DFT results

| Compound | Symmetry | Case | Theory | Remark | Result | observed |
|---|---|---|---|---|---|---|
| (Li, Zr) co-doped layered hexagonal GaN with 2.08% Li and 4.17% Zr on the cation sites, layers held flat | - | fully relaxed Ga45Zr2LiN48 supercell, one special quasi-random structure | r2SCAN+rVV10 | not checked against measurements | lattice parameter a 3.320 angstrom; cell parameter c 4.706 angstrom | - |
| Mo (molybdenum) | Im-3m | at a fixed hydrostatic pressure of −2 GPa | DFT-PBEsol | - | lattice parameter a 3.138 angstrom | Mo (Im-3m) at ambient pressure: a = 3.147 Å (powder, 298 K, X-ray diffraction) |
| Ti2Rh | I4/mmm | - | DFT-PBEsol | - | lattice parameter a 3.033 angstrom; cell parameter along the c axis 9.686 angstrom | a = 3.078, c = 9.882 Å (MoSi2 type) |
| RP Sr3Ti2O7 | - | (001) film at -3% biaxial strain, space group Ccce, the ideal Ruddlesden-Popper cell's axes a ≤ b | DFT (LDA) | not checked against measurements | lattice parameter a 3.734 angstrom; b-axis lattice constant 3.734 angstrom; unit-cell edge length c 20.624 angstrom; V/f.u. 143.79 Å^3; average bond angle at the anions bridging octahedra 166.6 degrees | - |
| cubic rocksalt (B1) Al0.75Sc0.25N with 8.33% boron substitution on the cation sublattice | - | fully relaxed Al32Sc12B4N48 supercell, one special quasi-random structure | DFT-PBEsol | not checked against measurements | lattice parameter a 4.181 angstrom | - |
| Ga0.75Sc0.25N, layered hexagonal, buckling suppressed by constraint, In dopant on 2.08% of cation sites | - | fully relaxed Ga35Sc12InN48 supercell, one special quasi-random structure | DFT (LDA) | not checked against measurements | lattice parameter a 3.396 angstrom; cell parameter c 4.532 angstrom | - |
| zinc blende Zn0.67Mg0.33O with uncompensated vacancies on 6.25% of the O sites | - | fully relaxed Zn32Mg16O45 supercell, one special quasi-random structure | r2SCAN+rVV10 | not checked against measurements | lattice parameter a 4.499 angstrom | - |
| LaMg2Ni | Cmcm | axes a < c < b | DFT-r2SCAN | - | lattice parameter a 4.295 angstrom; b lattice parameter 10.092 angstrom; cell parameter along the c axis 8.236 angstrom | a = 4.227, b = 10.303, c = 8.36 Å (diffraction, on the paper's own axes) |
| polar Pca2₁ phase of HfO2 with 6.25 cat.% Ce | - | (111) film, -3% epitaxial strain, one Hf30Ce2O64 SQS supercell | r2SCAN+rVV10 | not checked against measurements | lattice parameter a 5.177 angstrom; b lattice parameter 4.999 angstrom; cell parameter c 5.034 angstrom | - |
| α-titanium | P6_3/mmc | - | RPBE | the lattice has imaginary phonons at 295 K in one or more functionals | lattice parameter a 2.9668 angstrom; cell parameter along the c axis 4.6966 angstrom | a = 2.95, c = 4.684 Å (hcp, 298 K, average of several determinations) |
| Mg/O co-substituted zinc-blende GaN with cation-site Mg and anion-site O fractions of 8.33% and 8.33% respectively | - | fully relaxed Ga44Mg4N44O4 supercell, one special quasi-random structure | r2SCAN+rVV10 | not checked against measurements | lattice parameter a 4.501 angstrom | - |
| (Zn, Si) co-doped layered hexagonal GaN with 8.33% Zn and 8.33% Si on the cation sites, layers held flat | - | fully relaxed Ga40Zn4Si4N48 supercell, one special quasi-random structure | DFT-r2SCAN | not checked against measurements | lattice parameter a 3.292 angstrom; cell parameter c 4.688 angstrom | - |
| ZrO2 (polar orthorhombic Pca2₁) doped with Sr on 3.12% of the cation sublattice and charge-balanced by vacancies on 1.56% of O sites | - | (001) film, -1% epitaxial strain, one Zr31SrO63 SQS supercell | r2SCAN+rVV10 | not checked against measurements | lattice parameter a 5.229 angstrom; b lattice parameter 5.015 angstrom; cell parameter c 5.140 angstrom | - |
| rutile-type TiO2 with 2 substitutional Ga on the Ti sublattice and 1 vacancy on the O sublattice per 8-formula-unit cell | - | IrO2-clamped (110) epitaxial film, most stable arrangement identified, space group P1, ideal rutile axis convention with a ≤ b | DFT-PBEsol | not checked against measurements; for one orientation of the dopants | lattice parameter a 4.472 angstrom; b-axis lattice constant 4.493 angstrom; unit-cell edge length c 3.155 angstrom; V/f.u. 31.67 Å^3; maximum angular distortion of the unit cell from 90° 2.2 degrees | - |
| (Mg, Zr)-codoped w-AlN with Mg on 16.7% and Zr on 16.7% of cation sites | - | (0001) film, +2% epitaxial strain, one Al32Mg8Zr8N48 SQS supercell | r2SCAN+rVV10 | not checked against measurements | lattice parameter a 3.308 angstrom; cell parameter c 4.924 angstrom | - |
| layered hexagonal (held flat) ZnO with Mg on 58.3% of the cation sites | - | stress-free, one quasi-random Mg28Zn20O48 cell | DFT-r2SCAN | not checked against measurements | lattice parameter a 3.466 angstrom; cell parameter c 4.273 angstrom | - |
| rs-Al0.67Sc0.33N doped with 12.5 cat.% Be and compensated by V_N on 4.17% of the N sites | - | fully relaxed Al26Sc16Be6N46 supercell, one special quasi-random structure | DFT (LDA) | not checked against measurements | lattice parameter a 4.185 angstrom | - |
| Gd-substituted wurtzite Ga0.75Sc0.25N (2.08% cation-site substitution) | - | fully relaxed Ga35Sc12GdN48 supercell, one special quasi-random structure | DFT-PBEsol | not checked against measurements | lattice parameter a 3.281 angstrom; cell parameter c 5.208 angstrom | - |
| layered hexagonal (held flat) Al0.75Sc0.25N with La on 16.7% of the cation sites | - | clamped to the wurtzite phase's (0001) plane at +1% biaxial strain, one quasi-random Al28Sc12La8N48 cell | DFT-r2SCAN | not checked against measurements | lattice parameter a 3.403 angstrom; cell parameter c 4.913 angstrom | - |
| Li2AuGa | F-43m | - | RPBE | - | lattice parameter a 6.3134 angstrom | a = 6.188 Å |
| Pca2₁ Hf0.5Zr0.5O2 with In on 12.5% and Nb on 12.5% of the cation sites | - | fully relaxed Hf12Zr12In4Nb4O64 supercell, one special quasi-random structure | DFT (LDA) | not checked against measurements | lattice parameter a 5.200 angstrom; b lattice parameter 4.984 angstrom; cell parameter c 5.016 angstrom | - |
| RP Sr5Ti4O13 | - | stress-free, space group Ccce, the ideal Ruddlesden-Popper cell's axes a ≤ b | DFT (LDA) | this method missed its lab check | lattice parameter a 3.848 angstrom; b-axis lattice constant 3.848 angstrom; unit-cell edge length c 35.519 angstrom; V/f.u. 262.95 Å^3 | - |
| Hf2CuSb3 | P-4m2 | - | DFT-r2SCAN | - | lattice parameter a 3.901 angstrom; cell parameter along the c axis 8.551 angstrom | a = 3.922, c = 8.595 Å (diffraction) |
| B2 TiOs | Pm-3m | - | DFT-PBEsol | - | lattice parameter a 3.062 angstrom | a = 3.077 Å (B2) |
| Pca2₁ HfO2 with 3.12% Al on cation sites and 1.56% F on anion sites | - | fully relaxed Hf31AlO63F supercell, one special quasi-random structure | r2SCAN+rVV10 | not checked against measurements | lattice parameter a 5.235 angstrom; b lattice parameter 5.007 angstrom; cell parameter c 5.041 angstrom | - |
| ScGe (scandium monogermanide) | Cmcm | - | DFT-PBEsol | - | lattice parameter a 3.977 angstrom; b lattice parameter 10.0007 angstrom; cell parameter along the c axis 3.7367 angstrom | a = 4.007, b = 10.06, c = 3.762 Å (powder, diffraction, on the paper's own axes) |
| (Na, Sc) co-doped layered hexagonal ZnO with 4.17% Na and 4.17% Sc on the cation sites, layers held flat | - | fully relaxed Zn44Na2Sc2O48 supercell, one special quasi-random structure | DFT-r2SCAN | not checked against measurements | lattice parameter a 3.442 angstrom; cell parameter c 4.469 angstrom | - |
| Ca-substituted wurtzite ZnO (25% cation-site substitution) | - | fully relaxed Zn36Ca12O48 supercell, one special quasi-random structure | r2SCAN+rVV10 | not checked against measurements | lattice parameter a 3.370 angstrom; cell parameter c 5.200 angstrom | - |
| polar orthorhombic (Pca21) HfO2 with Ba on 3.12% of the cation sites and compensating vacancies on 1.56% of the O sites | - | (111) film at +3% biaxial strain, one quasi-random Hf31BaO63 cell | DFT (LDA) | not checked against measurements | lattice parameter a 5.268 angstrom; b lattice parameter 5.044 angstrom; cell parameter c 5.070 angstrom | - |
| Ga-doped rutile TiO2 with 1 Ga replacing Ti and 1 interstitial H per 16 formula units | - | most stable configuration found, cell and ions fully relaxed, P1 symmetry, ideal rutile axes (a ≤ b) | r2SCAN+rVV10 | not checked against measurements; the rutile cell can't hold a distortion that may lower it | lattice parameter a 4.558 angstrom; b-axis lattice constant 4.627 angstrom; unit-cell edge length c 2.954 angstrom; V/f.u. 31.15 Å^3; maximum angular distortion of the unit cell from 90° 0.4 degrees | - |
| rock salt Al0.67Sc0.33N with P on 8.33% of the anion sites | - | stress-free, one quasi-random Al32Sc16P4N44 cell | DFT-PBEsol | not checked against measurements | lattice parameter a 4.311 angstrom | - |
| CaZnGe | P6_3/mmc | - | DFT-r2SCAN | - | lattice parameter a 4.256 angstrom; cell parameter along the c axis 8.271 angstrom | - |